First-principles data

Crystal & Symmetry & Case & Functional & Remark & Result & measured \\
\hline
Ti3As4 & Pnma, no. 62 & - & r²SCAN & - & V/N 18 A^3/atom & - \\
CaAl3 & Fm-3m & on the lattice of CaMg3 & HSE & - & calculated energy band gap 0.0 eV & - \\
NiAgFe & I4mm, no. 107 & using the FeRhNi cell parameters & GGA-PBEsol & - & frequency of the lowest Γ-point optical mode (negative values denote imaginary frequencies) 154.4 cm⁻¹ & - \\
PtPdH6 & R-3, no. 148 & - & HSE & - & formation enthalpy 0.1 eV/atom & - \\
beta-aluminum titanate & Cmcm, no. 63 & biaxially strained by +0.75% in the (100) plane & r²SCAN & without LO-TO splitting & maximum zone-center phonon frequency (no LO-TO splitting) 883 cm⁻¹ & - \\
LiCaBN2 & I-4m2 & - & GGA-PBEsol & - & frequency of the lowest Γ-point optical mode (negative values denote imaginary frequencies) 115.6 cm⁻¹; average ε∞ 3.205; long-wavelength index of refraction (isotropic average) 1.790; birefringence n∥ − n⊥ relative to the optic axis 0.195 & - \\
ZrTiAs & I4/mmm & - & HSE & without LO-TO splitting & maximum zone-center phonon frequency (no LO-TO splitting) 367 cm⁻¹ & - \\
SnIn2ZnAs4 & I-42m, no. 121 & using the ZnIn2SnP4 cell parameters & HSE & - & calculated energy band gap 1.1 eV & - \\
InIr2Y2 & Immm, no. 71 & - & GGA-PBEsol & without LO-TO splitting & maximum zone-center phonon frequency (no LO-TO splitting) 194 cm⁻¹ & - \\
silver aluminum sulfide & R-3m, no. 166 & - & GW (G0W0@HSE06) & - & calculated energy band gap 3.0 eV & AgAlS2 (chalcopyrite, I-42d): band gap = 3.13 eV \\
Mo4NbW & P-3m1, no. 164 & - & HSEsol & - & electronic density of states near the Fermi level (within about 0.2 eV) 0.435 states/eV per atom & - \\
chalcopyrite GaInP2 & - & - & OFR2 & - & formation enthalpy -0.4 eV/atom & - \\
SnEuSeTe & R-3m, no. 166 & - & GGA-PBEsol & - & spin polarisation near the Fermi level 96.80 %; shear modulus (VRH average) 24.90 GPa; VRH Young's modulus 63.37 GPa; elastic tensor component C11 75.18 GPa; elastic tensor component C12 23.75 GPa; elastic tensor component C13 38.18 GPa & - \\
Si4GeC3 & P-43m, no. 215 & - & r²SCAN & - & a-axis length 4.661 angstrom; calculated density 3.625 g cm⁻³; mean nearest-neighbour (NN) spacing 1.995 angstrom; minimum first-shell distance around C 1.966 angstrom; d_max from C to its first coordination shell 1.966 angstrom & - \\
SnZnSSe & P2/m, no. 10 & - & GGA-PBEsol & - & shear modulus (VRH average) 24.27 GPa; VRH Young's modulus 65.26 GPa; Γ-point frequency of the computational cell's topmost phonon branch 211.0 cm⁻¹; ν (Hill average) 0.344; polycrystalline longitudinal elastic wave velocity vl 4.175 km s⁻¹; transverse elastic wave velocity in the polycrystal 2.034 km s⁻¹ & - \\
HgMg3Te3Se & R3m & - & DFT-LDA & doubtful: it includes the strain energy of another functional's geometry & formation enthalpy -0.7 eV/atom & - \\
TiHfSi2O8 & I-4m2, no. 119 & - & r²SCAN0+SOC & - & calculated energy band gap 5.4 eV & - \\
BiGaMg2O6 & R3, no. 146 & - & GGA-PBEsol & - & bulk modulus B 154 GPa & - \\
BeZn4S3Te2 & R3m & -1% biaxial strain in the (10-10) plane & PET-OMat-S (machine-learned potential) & - & V/N 22 A^3/atom & - \\
Ca3BaTe4 & P4/mmm, no. 123 & - & r²SCAN & - & calculated smallest valence-to-conduction band gap at the same k-point 1.890 eV & - \\
Al2In3Sc3N8 & P2/m, no. 10 & - & r²SCAN & - & static dielectric constant κ 50 & - \\
GaCl2I & P-1 & at 1 GPa & MACE-MPA-0+D3(BJ) (machine-learned potential) & - & V/N 30 A^3/atom & - \\
HZO & I4_1/a, no. 88 & - & GGA-PBEsol & - & V/N 11 A^3/atom & - \\
CuIrTa & Cmcm, no. 63 & - & GGA-PBEsol & - & ΘD (elastic) 329.7 K & - \\
Ag3AsS2Te2 & C2, no. 5 & - & HISS & - & V/N 27 A^3/atom & - \\
MgCs2I2Cl2 & I4/mmm, no. 139 & - & PBEsol+D3(BJ) & - & formation enthalpy -2.1 eV/atom & - \\
Al3InP2Sb2 & P-4m2, no. 115 & - & HSE & - & bulk modulus B 66 GPa & - \\
kesterite copper cadmium germanium selenide & - & - & SevenNet-l3i5 (machine-learned potential) & without LO-TO splitting & maximum zone-center phonon frequency (no LO-TO splitting) 231 cm⁻¹ & Cu2CdGeSe4 (Pmn21): highest zone-centre phonon = 277 cm⁻¹ (powder, 295 K, micro-Raman) \\
SnIrHfLi & F-43m, no. 216 & - & GGA-PBEsol & - & frequency of the lowest Γ-point optical mode (negative values denote imaginary frequencies) 150.2 cm⁻¹; average ε∞ 16.02; long-wavelength index of refraction (isotropic average) 4.003; birefringence n∥ − n⊥ relative to the optic axis 0.000 & - \\
SnIn2Se & I-42d, no. 122 & - & GGA-PBEsol & - & frequency of the lowest Γ-point optical mode (negative values denote imaginary frequencies) 34.78 cm⁻¹; directionally averaged lattice thermal conductivity κL at room temperature 3.367 W/(m K); lattice thermal conductivity κ⊥ (normal to c) at room temperature 3.470 W/(m K); lattice thermal conductivity κL along c at room temperature 3.162 W/(m K); Tr(κL)/3 at room temperature with zero isotopic mass variance 3.387 W/(m K) & - \\
CuPtRhNb & I-4m2, no. 119 & - & r²SCAN & - & ab-plane electron-phonon resistivity at room temperature 12.69 μΩ cm; c-axis ρe-ph at room temperature 6.959 μΩ cm; EPC constant λ 0.227; electron mean free path λ (300 K) 11.66 nm & - \\
R-niobium pentoxide & C2/m, no. 12 & uniaxial strain ∥ [001]: -3% & HISS & without LO-TO splitting & maximum zone-center phonon frequency (no LO-TO splitting) 849 cm⁻¹ & unstrained Nb2O5 (N, C2/m): highest zone-centre phonon = 995 cm⁻¹ (298 K) \\